Simulation summary

Cu4NbTi (space group F-43m), +1% equibiaxial strain in (001) by LDA => volume 12.9 Å³/atom
CoNi3 (space group Cmmm) by PET-OMat-S (machine-learned potential) => volume 10.8 Å³/atom
InFeTlO3 (space group Pnma) by PBE+U => volume 17.7 Å³/atom
ordered Ga0.6Al0.4N (space group I-4m2) by PBE => volume 11.3 Å³/atom
ZnAl2Se4 (zinc aluminum selenide) (space group Fmm2) by PBE => volume 24.7 Å³/atom [lab value: ZnAl2Se4 (I-4): volume 23.58 Å³/atom (diffraction)]
ordered In0.25Sc0.75N (space group I4/mmm) by PET-OMAD-S (machine-learned potential) => volume 11.5 Å³/atom
TiSi5C6 (space group R3) by PBE => volume 10.9 Å³/atom
InGaAsSb (space group P3m1) by LDA => volume 27.6 Å³/atom
CuPt-ordered Ga0.5Al0.5As by PBEsol => volume 22.8 Å³/atom
SrGeCO (space group P3m1) by MACE-MPA-0 (machine-learned potential) => volume 19.4 Å³/atom
ZnFeLa4O8 (space group P1) by PBE+U => volume 14.6 Å³/atom
HfPbS3 (space group Pm-3m) by SCAN => volume 23.8 Å³/atom [lab value: HfPbS3 (Pnma): volume 23.40 Å³/atom (diffraction)]